{"formula": "monoclinic SnSi7", "sg": "Cm, no. 8", "case": "+4.5% uniaxial strain along [100]", "xc": "r2SCAN", "calculated Eg^dir [eV]": 0.365}
{"formula": "Ta5O12", "sg": "C2", "xc": "CHGNet 0.3.0 (machine-learned potential)", "remark": "doubtful: it relaxed to a cell whose proportions differ from the given one's by over 8%", "atomic volume [Å³/atom]": 16.4}
{"formula": "monoclinic AuGaBr4", "sg": "C2/m, no. 12", "xc": "GW (G0W0@PBE)", "calculated Eg^dir [eV]": 3.115}
{"formula": "orthorhombic Nd2MnO4", "sg": "Fmmm, no. 69", "xc": "rigid-ion Morse (force field)", "remark": "doubtful: it relaxed to a cell whose proportions differ from the given one's by over 8%", "largest normal-mode wavenumber at the simulation cell's Brillouin-zone center [cm-1]": 819.5}
{"formula": "SnSSe", "case": "two-dimensional structure", "xc": "PBE", "remark": "doubtful", "valence band maximum below the vacuum level [eV]": 6.41}
{"formula": "YbCrMnBi2", "sg": "P3m1", "xc": "PBE", "atomic volume [Å³/atom]": 26.7}
{"formula": "orthorhombic TaRuIrCo", "sg": "Pmmm, no. 47", "case": "at 7.5 GPa", "xc": "WC", "N(E) within ~0.2 eV of EF [states/eV per atom]": 0.834, "average vF [10⁵ m/s]": 3.986}
{"formula": "ZrVC2", "sg": "P4/mmm", "case": "+3% biaxial strain in the (001) plane", "xc": "PBEsol", "atomic volume [Å³/atom]": 11.3}
{"formula": "tetragonal NbN", "sg": "I41md, no. 109", "expt.": "NbN (hexagonal epsilon-NbN, P63/mmc): shear modulus = 200.5 GPa (ceramic, 300 K, ultrasonic interferometry); NbN (ε, hexagonal, P63/mmc): Young's modulus = 480 GPa", "xc": "PBEsol", "G_Hill [GPa]": 250.0, "modulus of elasticity (Hill average) [GPa]": 602.1, "elastic stiffness c11 [GPa]": 733.2, "elastic stiffness c12 [GPa]": 158.4, "elastic stiffness c13 [GPa]": 154.7}
{"formula": "monoclinic Pb4SSe2Te", "sg": "Pm, no. 6", "xc": "rev-vdW-DF2", "theoretical density [g/cm³]": 7.889, "average nearest-neighbour interatomic distance [Å]": 3.018, "a-axis length [Å]": 4.421, "b [Å]": 4.394, "c-axis lattice parameter [Å]": 12.42, "β (conventional cell) [deg]": 90.03}
{"formula": "rhombohedral Li2Mn3GaO8", "sg": "R-3m, no. 166", "xc": "PBEsol", "N(E) within ~0.4 eV of EF [states/eV per atom]": 0.247, "degree of spin polarisation around EF [%]": -95.47, "largest atomic spin magnetic moment [μB]": 2.508}
{"formula": "orthorhombic Ag2TeO3", "sg": "Pma2, no. 28", "xc": "r2SCAN", "calculated band gap [eV]": 1.53}
{"formula": "NaCl-type TbN", "case": "-1.6% uniaxial strain along [111]", "expt.": "unstrained TbN (rock salt, Fm-3m): ordered moment = 7 μB (for Tb)", "xc": "PBE", "average vF [10⁵ m/s]": 0.884, "largest atomic spin magnetic moment [μB]": 5.882, "strain energy per atom [meV/atom]": 3.298, "σ (uniaxial, tension positive) [GPa]": -4.205}
{"formula": "monoclinic Hf4Se7Te", "sg": "Cm, no. 8", "case": "on the lattice of Pt4Se7Te", "xc": "PBEsol", "average nearest-neighbour interatomic distance [Å]": 2.590, "average nearest-neighbor distance at the 6-coordinate Hf site [Å]": 2.616}
{"formula": "monoclinic InAl4Sb5", "sg": "Cm, no. 8", "xc": "r2SCAN", "formation energy per atom [eV/atom]": -0.25}
{"formula": "ferroelectric NaNO2", "expt.": "volume = 13.83 Å³/atom (diffraction)", "xc": "PBEsol", "atomic volume [Å³/atom]": 13.3}
{"formula": "cubic CaSi", "sg": "Fm-3m, no. 225", "xc": "revPBE", "remark": "doubtful: it includes the strain energy of another functional's geometry", "relative energy E_rel (reference: Cmcm structure) [meV/atom]": 746.3}
{"formula": "tetragonal HfZr2SiO8", "sg": "P-4m2, no. 115", "xc": "LDA", "calculated Eg^dir [eV]": 1.614}
{"formula": "tetragonal TaAs2", "sg": "I4/mmm, no. 139", "case": "on the lattice of WAs2", "xc": "PBE+D3(BJ)", "N(E) within ~0.2 eV of EF [states/eV per atom]": 0.688}
{"formula": "tetragonal PtCo3Si4", "sg": "P4mm, no. 99", "xc": "PBE", "theoretical density [g/cm³]": 8.192, "average nearest-neighbour interatomic distance [Å]": 2.334, "a-axis length [Å]": 3.148, "c-axis lattice parameter [Å]": 9.903, "average nearest-neighbor distance at the 10-coordinate Co site [Å]": 2.549}
{"formula": "orthorhombic InGa2P3", "sg": "Cmc21, no. 36", "case": "+2% uniaxial strain along [100]", "xc": "PW91", "orientationally averaged effective hole mass (harmonic average) [m_e]": 0.177, "strain energy per atom [meV/atom]": 3.068, "σ (uniaxial, tension positive) [GPa]": 2.106}
{"formula": "trigonal LuTiSeO6", "sg": "P312, no. 149", "xc": "MACE-MPA-0 (machine-learned potential)", "lowest zone-center optical phonon frequency (negative if imaginary) [cm-1]": -149.3}
{"formula": "rhombohedral InGaP2", "sg": "R3m, no. 160", "expt.": "Ga0.5In0.5P (alloy, F-43m): band gap = 1.92 eV (298 K, totally disordered alloy, near 1:1 Ga:In)", "xc": "vdW-DF-cx", "calculated band gap [eV]": 0.65}
{"formula": "cubic Na3LiI4", "sg": "P-43m, no. 215", "xc": "PBEsol", "electron effective mass [m_e]": 0.35}